Crystal; Space group; Case; Theory; Result; experimental value
NbRu₃Al₂; P3̄m1; (101̄0) facet, 11.3 Å thick layer; PET-MAD-S 1.6 (machine-learned potential); E_surf 2.93 J/m^2; -
NaNO₃; R32; P incorporated on the N sublattice (PN), 1 out of 9; PBE0; "computed largest spacing between adjacent energy levels near the Fermi level 5.603 eV; computed energy separation between the highest filled and lowest empty states 5.603 eV"; -
alpha-cristobalite SiO₂; -; -; rigid-ion Morse (force field); volume per atom 13.3 Å³ per atom; volume 14.27 Å³/atom (296 K, diffraction)
BaCo₂As₂O₈; R3̄; -; MACE-MPA-0 (machine-learned potential); volume per atom 14.1 Å³ per atom; volume 13.08 Å³/atom (293 K, diffraction)
Ti₂Co₄AgAl; Cmmm; (100) facet, 12.1 Å thick layer; PBEsol; "mean NN distance 2.446 Å; separation of the film's two opposite outermost atomic planes 11.34 Å; separation of the closest pair of atoms 2.354 Å"; -
In2GaAlO6; P-6m2; neutral Ga-on-In antisite, 30-atom cell, from the pure elements; LDA; defect formation enthalpy ΔHf -0.51 eV; -
MnCoPtNi; -; (110)-oriented slab, roughly 8 angstroms thick, using the ordered phase's crystallographic axes; r²SCAN; vacuum work function 4.76 eV; -
Rb₄Cl₃F; Pm3̄m; -; SevenNet-0 (machine-learned potential); volume per atom 34.7 Å³ per atom; -